First-principles data

We ran r²SCAN+rVV10 on CoFeO2(OH)2 [P21/c] and found that its formation energy is -1.4 eV/atom. We ran r2SCAN on NbCo$_{2}$IrH [P4$_{2}$/mmc] and found that its formation energy is -0.2 eV/atom. We ran PBE on PdSn$_{3}$ [Cmce] and found that its formation energy is -0.3 eV/atom. We ran r2SCAN on TlCo(SO$_{4}$)$_{2}$ [C2/m] and found that its formation energy is -1.4 eV/atom. We ran r²SCAN+U on CsTiI$_{3}$ [C2/m] and found that its formation energy is -1.4 eV/atom. We ran r2SCAN on LiY3Zn2Bi4 [P63/mmc] and found that its formation energy is -0.7 eV/atom. We ran r2SCAN on Ba$_{2}$TaMoO$_{6}$ [Fm-3m] and found that its formation energy is -3.0 eV/atom. When FeV2Se4 [I41md] is calculated with r²SCAN+rVV10, the formation energy is -0.8 eV/atom. We ran r2SCAN on Na$_{3}$Y$_{2}$GaO$_{6}$ [C2/m] and found that its formation energy is -2.6 eV/atom. We ran r2SCAN on divanadium pentoxide [C2] (nonmagnetic calculation) and found that its formation energy is -2.4 eV/atom. In the lab, V2O5 (Pmmn) shows a formation enthalpy of -1550 kJ/mol (298 K, Kubaschewski thermochemical tables). When Ca$_{7}$Mg$_{6}$ [P6/mmm] is calculated with r2SCAN, the formation energy is 0.0 eV/atom. When Ti$_{3}$BN [Cmcm] is calculated with r2SCAN, the formation energy is -1.2 eV/atom.